Simulation summary

RhBe4Ge (space group F-43m) | PBE | E_form: -0.25 eV atom⁻¹
ordered MgGa1.5Al0.5N2 (space group #156) | HSE06 | E_form: -0.68 eV atom⁻¹
Rb2ScInF6 (space group Fm-3m) | r²SCAN+rVV10 | E_form: -3.28 eV atom⁻¹
SrCuAu intermetallic (space group #187) | r²SCAN+rVV10 | E_form: -0.45 eV atom⁻¹
NaCdBi intermetallic (space group #216) | r2SCAN | E_form: -0.31 eV atom⁻¹
potassium hexafluoronickelate(IV) (K2NiF6) (space group #225) | r²SCAN+U | E_form: -2.42 eV atom⁻¹ [lab value: formation enthalpy = -1963 kJ/mol (at 298 K, by solution calorimetry)]
MgRh intermetallic (space group #187) | r2SCAN | E_form: -0.32 eV atom⁻¹
cesium bismuth fluoride (CsBiF4) (space group #4) | HSE06+D3 | E_form: -2.64 eV atom⁻¹
lithium titanium sulfide (Li2TiS3) (space group #15) | r²SCAN+rVV10 | E_form: -1.57 eV atom⁻¹
HoMgIn intermetallic (space group #189) | r2SCAN | E_form: -0.50 eV atom⁻¹
zinc manganese oxide (ZnMnO2) (space group #26) | r²SCAN+U | E_form: -1.83 eV atom⁻¹
AgTl2 (space group I4/mcm) | r2SCAN | E_form: 0.06 eV atom⁻¹
lithium copper silicide (LiCu2Si2) (space group #139) | PBEsol | E_form: -0.11 eV atom⁻¹
LiLaPd2 intermetallic (space group #225) | r2SCAN | E_form: -0.54 eV atom⁻¹
HfGeTe (space group P4/nmm) | r2SCAN | E_form: -0.77 eV atom⁻¹
rock-salt lanthanum antimonide | r2SCAN | E_form: -1.53 eV atom⁻¹ [lab value: formation enthalpy = -70.8 kcal/mol (NaCl type)]
Ba2ZrPoO6 (space group #148) | r2SCAN | E_form: -2.76 eV atom⁻¹
nickel iridium hydride (NiIrH6) (space group #2) | r2SCAN | E_form: 0.16 eV atom⁻¹
LiSr2SbO (space group P4/mmm) | r2SCAN | E_form: -1.81 eV atom⁻¹
Be2GeSe4 (space group I-4) | r2SCAN | E_form: -0.63 eV atom⁻¹
praseodymium silver oxide (Pr3AgO6) (space group #2) | r2SCAN | E_form: -2.75 eV atom⁻¹
sodium lead neodymium sulfide (NaPb2NdS4) (space group #123) | r²SCAN+rVV10 | E_form: -1.32 eV atom⁻¹
Mn2PtAu intermetallic (space group #123) | PBE | E_form: -0.22 eV atom⁻¹
lanthanum vanadium nitride (LaVN3) (space group #1) | r2SCAN | E_form: -1.25 eV atom⁻¹
BaZnSi (space group P63/mmc) | r2SCAN | E_form: -0.47 eV atom⁻¹
MgAl2B6 (space group P6/mmm) | r2SCAN | E_form: -0.14 eV atom⁻¹
sodium iridium hydride (NaIrH3) (space group #221) | PBEsol | E_form: -0.20 eV atom⁻¹
antimony oxybromide (SbOBr) (space group #62) | r²SCAN+D4 | E_form: -1.10 eV atom⁻¹
lithium rhodium boride (LiRh6B4) (space group #187) | r2SCAN | E_form: -0.26 eV atom⁻¹
calcium bismuth iodide (CaBiI) (space group #139) | r²SCAN+rVV10 | E_form: -1.21 eV atom⁻¹
Sm3CuGeS7 (space group #173) | r2SCAN | E_form: -1.71 eV atom⁻¹
ScOsP (space group P-62m) | r2SCAN | E_form: -1.09 eV atom⁻¹